Simulation summary

## trimanganese tetraoxide (Mn₃O₄) in I4₁/amd, #141
r²SCAN results
magnetization M: 0.00 Bohr magnetons per atom
measured: saturation moment per atom 0.2643 μB (spinel, single crystal, magnetometry)

## MnCo₃ in Pmmn, #59
r²SCAN results
maximum local moment m_max: 3.38 μ_B
spontaneous magnetization: 2.23 T
magnitude of the spin polarization at the Fermi level: 69 %
energy change from FM to the most stable non-FM ordering: 56 meV per magnetic atom
measured: Co0.75Mn0.25 (alloy, Fm-3m): ordered moment 0.6 μB (for Co, average moment), saturation moment per atom 0.5 μB (magnetisation)

## SrH₂Cl₄ in Fddd, #70
r2SCAN+rVV10 results
modulus of rigidity: 8 GPa
Young's modulus of elasticity: 21 GPa

## FeTa4S8 in P63/mmc, (0001) surface, another cut
r²SCAN results
surface energy γ: 0.51 J/m2

## BiO2 in C2/c
r2SCAN+rVV10 results
E_f: -1.18 eV/atom

## cubic perovskite BaNbO₃(211)
r²SCAN results
surface energy γ: 1.49 J/m2

## Na₂CuAs in Cmcm, #63
AFQMC on cohesion (against r2SCAN+rVV10) results
AFQMC correction to the cohesive energy: -0.14 eV/atom

## Ti₂AsH in Cmcm, #63
r²SCAN results
ρ: 5.59 g/cm³
formation energy with respect to competing phases: 2 meV atom⁻¹
atomization energy per atom: 4.48 eV/atom
D(E_F): 0.31 per eV per atom

## barium chromate(V) (Ba₃Cr₂O₈) in C2, #5
r2SCAN+U results
calculated smallest direct gap: 0.59 eV

## MnGaGe in P4/nmm, (112) surface
r²SCAN results
work function φ: 4.28 eV

## palladium(II) selenide (PdSe) in P4₂/m, #84
r²SCAN results
bulk modulus: 103 GPa

## MgVO3 in P-1
r²SCAN results
average volume per atom: 9.9 Å³ per atom
measured: MgVO3 (Cmmm): volume 13.88 Å³/atom (diffraction)

## scheelite-type rubidium periodate
r²SCAN results
average volume per atom: 19.1 Å³ per atom
measured: volume 19.04 Å³/atom (diffraction)

## V8Mn2Fe in C2/m
PBEsol+DMFT at 600 K with a fixed double counting, paramagnetic results
DMFT gap in the paramagnetic phase: 0.0 eV
mass renormalisation factor within DMFT: 1.24
linear specific-heat coefficient γ (DMFT, per f.u.): 21.0 mJ/(mol K²)
largest instantaneous local magnetic moment along one axis from DMFT: 1.91 μ_B
maximum persistent local magnetic moment along one axis in the paramagnetic state (DMFT): 0.17 μ_B

## Heusler Ni₂MnSn in Fm3̄m, #225
PBEsol+DMFT at 600 K with a fixed double counting results
magnetic-ion contribution to the states at the poorer edge of the DMFT gap (0 if there is no gap or a wide band sets it): 0.00 %

## MgBe₂N₂ in P3̄m1, #164
r²SCAN results
magnetization M: 0.00 Bohr magnetons per atom